{"compound": "Cs4SSe", "space_group": "R-3m", "method": "HISS", "computed maximum bandgap in the neighbourhood of the Fermi energy [eV]": 3.015, "computed E_gap (HOMO-LUMO) [eV]": 3.015}
{"compound": "NaCl-type SrO", "method": "HSE06 hybrid DFT", "computed maximum bandgap in the neighbourhood of the Fermi energy [eV]": 4.767, "computed E_gap (HOMO-LUMO) [eV]": 4.767, "experiment": "band gap = 5.8 eV"}
{"compound": "6H-Ba₄Ta₂O₉", "space_group": "P6₃/m, hexagonal", "system": "Hf on the Ba site (site 2 of 3), 1/8 substitution", "method": "B3PW91", "remark": "doubtful: the moment doesn't fit the electron count, so bands are partly filled on this k-mesh", "computed maximum bandgap in the neighbourhood of the Fermi energy [eV]": 3.911, "computed E_gap (HOMO-LUMO) [eV]": 0.000, "total magnetic moment per cell [μ_B]": 1.498, "highest spin magnetic moment among all atomic sites [μ_B]": 0.366}
{"compound": "Cs₂Sr₂AsSb", "space_group": "P4mm, tetragonal", "system": "neutral Cs on the Sr site, supercell of 24 atoms", "method": "HSE06 hybrid DFT", "remark": "doubtful: the k-mesh, or the interpolation on it, may be too coarse", "computed maximum bandgap in the neighbourhood of the Fermi energy [eV]": 0.995}
{"compound": "Mg₃Pb₁₂TeS₁₁Se₃", "space_group": "Cm, monoclinic", "method": "HSE06 hybrid DFT", "computed maximum bandgap in the neighbourhood of the Fermi energy [eV]": 0.973, "computed E_gap (HOMO-LUMO) [eV]": 0.973}
{"compound": "HgTe", "space_group": "P3221", "system": "Mn substituting for Hg, 1 in 12", "method": "r2SCAN+rVV10", "computed maximum bandgap in the neighbourhood of the Fermi energy [eV]": 0.536, "computed E_gap (HOMO-LUMO) [eV]": 0.536, "experiment": "undoped HgTe (F-43m): band gap = 0.0 eV (300 K)"}
{"compound": "Ag₂SnSSe₂", "space_group": "Cm, monoclinic", "system": "Cd on the Ag site, 1/12 substitution", "method": "HSE06 hybrid DFT", "computed maximum bandgap in the neighbourhood of the Fermi energy [eV]": 0.650, "computed E_gap (HOMO-LUMO) [eV]": 0.000}
{"compound": "Bi₂Si₃O₉", "space_group": "P6₃/m, hexagonal", "system": "Ir on the Bi site, 1/4 substitution", "method": "HSE06 hybrid DFT", "computed maximum bandgap in the neighbourhood of the Fermi energy [eV]": 3.456, "computed E_gap (HOMO-LUMO) [eV]": 3.456}
{"compound": "Sr₂AlBiO₆", "space_group": "P2₁/c, monoclinic", "system": "neutral Bi vacancy, supercell of 40 atoms", "method": "GW (G₀W₀@r2SCAN)", "remark": "doubtful", "computed maximum bandgap in the neighbourhood of the Fermi energy [eV]": 0.832}
{"compound": "NaZnSO4F", "space_group": "C2/c", "method": "MS-PBEl", "computed maximum bandgap in the neighbourhood of the Fermi energy [eV]": 5.048, "computed E_gap (HOMO-LUMO) [eV]": 5.048}
{"compound": "Cd₅HgSSe₅", "space_group": "R3, rhombohedral", "system": "neutral Cd self-interstitial, supercell of 24 atoms", "method": "r2SCAN+D4", "computed maximum bandgap in the neighbourhood of the Fermi energy [eV]": 0.904, "computed E_gap (HOMO-LUMO) [eV]": 0.904}
{"compound": "Cd5Zn2STe6", "space_group": "P1", "system": "Bi substituting for Te (site 6 of 6), 1 in 12", "method": "r2SCAN meta-GGA", "computed maximum bandgap in the neighbourhood of the Fermi energy [eV]": 0.815, "computed E_gap (HOMO-LUMO) [eV]": 0.000}
{"compound": "Cu₂CdSiSSe₃", "space_group": "Cm, monoclinic", "method": "HSE06 hybrid DFT", "computed maximum bandgap in the neighbourhood of the Fermi energy [eV]": 1.692, "computed E_gap (HOMO-LUMO) [eV]": 1.692}
{"compound": "alpha-PbO2-type SnO₂", "space_group": "Pbcn, orthorhombic", "system": "Br on the O site, 1/16 substitution", "method": "HSE06 hybrid DFT", "computed maximum bandgap in the neighbourhood of the Fermi energy [eV]": 1.777, "computed E_gap (HOMO-LUMO) [eV]": 0.000, "experiment": "SnO2 (Pbcn): band gap = 3.74 eV (film, optical transmission)"}
{"compound": "Pb3Cd3S5Se", "space_group": "P1", "method": "HSE06 hybrid DFT", "computed maximum bandgap in the neighbourhood of the Fermi energy [eV]": 1.553, "computed E_gap (HOMO-LUMO) [eV]": 1.553}
{"compound": "SnSb2Te4", "space_group": "R-3m", "method": "DFT (PBEsol)", "computed maximum bandgap in the neighbourhood of the Fermi energy [eV]": 0.204, "computed E_gap (HOMO-LUMO) [eV]": 0.204}